Simulation summary

Compound; Symmetry; System; Method; Remark; Result; measured
MgScSi2; #123; -; DFT (PBEsol); -; formation energy -0.38 eV per atom; -
ordered In0.5Ga0.5BiS; #8; [001], [010] shear strain component = +1.12%; r2SCAN+D3(BJ); -; lowest zone-center optical phonon frequency (negative if imaginary) 44.69 cm-1; -
CsBiO2; C2/c; -; HLE16; -; calculated bandgap 3.41 eV; -
V2Ru3Zn; #123; uniaxial strain ∥ [001]: -0.8%; HSE12; doubtful: the k-mesh, or the interpolation on it, may be too coarse; average DOS within approximately ±0.2 eV of the Fermi level 0.290 states/eV per atom; -
In4Al2P3Sb3; #156; -; vdW-DF2; -; volume per atom 31.5 Å3/atom; -
V5Ru; #65; biaxially strained by +0.75% in the (100) plane; HISS+SOC; -; calculated bandgap 0.00 eV; -
Ba2BeN2; #139; -; DFT (r2SCAN); -; volume per atom 20.4 Å3/atom; -
ordered Ga0.875Al0.125S; #156; uniaxial strain ∥ [11-20]: -1%; r2SCAN+D3(BJ); -; mean transverse strain ε_trans 0.213 %; -
MgZn2In2Se6; #1; biaxially strained by +2% in the (100) plane; PBEsol+D3(BJ); -; calculated minimum direct band gap 0.868 eV; -
strontium pyrotantalate; #63; at 10 GPa; DFT (r2SCAN); -; "maximum distance from O to its first-shell neighbors 2.117 angstrom; (V − V_0)/V_0 -6.912 %"; -
Li2GeMoN4; #82; -; RPA@r2SCAN; -; formation energy -0.40 eV per atom; -
NbRh; #123; -; optB88-vdW; -; lowest zone-center optical phonon frequency (negative if imaginary) 146.7 cm-1; -
VAg; #51; -; DFT (PBEsol); -; volume per atom 14.8 Å3/atom; -
YScGa2N4; #12; with the lattice vectors of YScIn2N4; r2SCAN+D3(BJ)-ATM; -; calculated bandgap 1.83 eV; -
C2HgN2; I-42d; at 1.5 GPa; HSE06+D3(BJ); -; volume per atom 18.3 Å3/atom; C2HgN2 (I-42d) at ambient pressure: volume 20.64 Å³/atom (diffraction)
Ti3Cd2; R-3m; -; PET-OMat-S (machine-learned potential); -; formation energy 0.10 eV per atom; -
La4ZnIn; #123; -; PET-MAD-S 1.6 (machine-learned potential); -; lowest zone-center optical phonon frequency (negative if imaginary) 15.47 cm-1; -
LaScAu2O6; #10; -; r2SCAN+rVV10; -; calculated bandgap 0.00 eV; -
In5N3As2; #160; -; PET-OMat-S (machine-learned potential); -; lowest zone-center optical phonon frequency (negative if imaginary) 34.16 cm-1; -
BaIn2TeSe3; #5; biaxially strained by -2% in the (100) plane; PET-OMat-S+D3(BJ) (machine-learned potential); -; "E_strain 4.324 meV atom⁻¹; average in-plane stress (tensile positive) -1.106 GPa"; -
ordered CdGe0.5Si0.5As2; #82; -; DFT (PBEsol); -; lowest zone-center optical phonon frequency (negative if imaginary) 42.96 cm-1; -
KCoO2; #129; biaxially strained by -2% in the (001) plane; DFT (r2SCAN); not the ground state; magnetic moment per atom 1.00 μB per atom; -
HfZr2MoN4; P3m1; -; r2SCAN+SOC; -; volume per atom 11.4 Å3/atom; -
Sc3HfZr2Ir6; #12; -; DFT (r2SCAN); -; formation energy -1.03 eV per atom; -
antiperovskite Ni3ZnC; -; -; CHGNet 0.3.0 (machine-learned potential); -; volume per atom 10.6 Å3/atom; -
LaSc2LuO6; #156; with the lattice vectors of LaY2LuO6; DFT (PBEsol); -; "lowest zone-center optical phonon frequency (negative if imaginary) 49.76 cm-1; average high-frequency dielectric constant 4.938; directionally averaged long-wavelength refractive index 2.222; optical anisotropy Δn (n_e − n_o) -0.032"; -
Li4AgAu3Se4; #12; -; hybrid DFT (HSE06); doubtful: it relaxed to a cell whose proportions differ from the given one's by over 8%; formation energy -0.75 eV per atom; -
ordered Cd0.2Zn0.8Se0.8Te0.2; #160; -; Stillinger-Weber (force field); -; "elastic tensor component C44 22.73 GPa; Poisson's ratio ν_H in the Hill approximation 0.314; longitudinal wave velocity of the polycrystalline aggregate 4.413 km/s; transverse acoustic velocity v_T in polycrystalline form 2.297 km/s; θ_D^el 262.5 K"; -
Pt3In2Cu; P-3m1; -; PET-OMAD-S (machine-learned potential); -; formation energy -0.15 eV per atom; -
K2Li2TiTe4; #21; -; DFT (r2SCAN); without LO-TO splitting; highest phonon wavenumber at q = 0 (without LO–TO splitting) 383 cm-1; -
Ac3LuO6; #8; -; DFT (PBEsol); -; volume per atom 16.8 Å3/atom; -
Zr4Nb4SiGe3; I4mm; -; DFT (r2SCAN); without LO-TO splitting; highest phonon wavenumber at q = 0 (without LO–TO splitting) 346 cm-1; -